First-principles data

Experiment gives Al2O3 (α (corundum), R-3c) a band gap of 9.0 eV (approximate value). Within HSE06 hybrid DFT, Al2O3 (Pnma) is found to have a computed E_g^dir of 5.534 eV.
Within HSE06 hybrid DFT, 2H-BaNiO3 (-2% biaxial strain in the (0001) plane) is found to have a computed E_g^dir of 3.226 eV and an average in-plane stress (tensile positive) of -4.957 GPa.
ZrSn3SSe7 (P3m1) was studied in r²SCAN+D3(BJ), where its computed E_g^dir equals 1.238 eV.
Within r²SCAN+rVV10, COS (R3m) (at 1.5 GPa) is found to have a computed E_g^dir of 4.867 eV.
C7H6N4Te3 (P-1) was studied in HSE12s, where its computed E_g^dir equals 1.865 eV.
Within AM05, Bi2WO6 (Aea2) (+2% biaxial strain in the (100) plane, other dimensions held) is found to have a computed E_g^dir of 2.623 eV.
SrBi2S4 (Cmcm) was studied in GGA-PBEsol, where its computed E_g^dir equals 0.928 eV.
Ga2TeSe2 (P1) (-2.4% biaxial strain in the (001) plane) was studied in r2SCAN meta-GGA, where its computed E_g^dir equals 1.578 eV.
In the lab, HfS3 (monoclinic ZrSe3-type, P21/m) shows a smallest direct gap of 2.3 eV (nanostructure, UV-vis-NIR absorption). HfS3 (P21/m) (-1.5% uniaxial strain along [100]) was studied in r²SCAN+D3(BJ), where its computed E_g^dir equals 1.530 eV.
Within HSE06 hybrid DFT, Ga2Al4P5As (P3m1) (-1.5% biaxial strain in the (0001) plane) is found to have a computed E_g^dir of 2.824 eV, a median optical excitation energy of 5.730 eV, an energy difference ΔE with respect to the unstrained lattice of 6.252 meV atom⁻¹ and an average in-plane stress (tensile positive) of -3.033 GPa.
Within r²SCAN+rVV10, Sn3Br4I2 (P-3m1) is found to have a computed E_g^dir of 2.083 eV.
Sr2ScNbO6 (Fm-3m) was studied in DD-PBE0, where its computed E_g^dir equals 4.628 eV.